| Compound | Space group | Case | Functional | Remark | Atomic volume [Å³ per atom] | experiment |
|---|---|---|---|---|---|---|
| rhombohedral ZnMoO₂ | No. 166 | - | PBEsol | - | 12 | - |
| orthorhombic Sn₂PdCa | No. 63 | - | PET-OMat-S (machine-learned potential) | - | 24 | - |
| C4N5S3 | P-1 | - | HSE06+D3(BJ) | - | 14 | volume 13.91 Å³/atom (293 K, diffraction) |
| tetragonal TiCdO₃ | No. 140 | - | r2SCAN | - | 11 | TiCdO3 (Pna21): volume 11.03 Å³/atom (diffraction) |
| tetragonal Ni₃IrCa₂P₄ | No. 115 | at p = 4 GPa | HSE06 | doubtful: the cell isn't fully relaxed | 14 | - |
| trigonal SrTeWO₆ | No. 143 | - | PET-OMat-S (machine-learned potential) | - | 16 | - |
| CoPS | P213 | - | HSE06 | - | 13 | - |
| VTe2 | R3m | at 1 GPa | rev-vdW-DF2 | - | 24 | VTe2 (C2/m) at ambient pressure: volume 24.47 Å³/atom (diffraction) |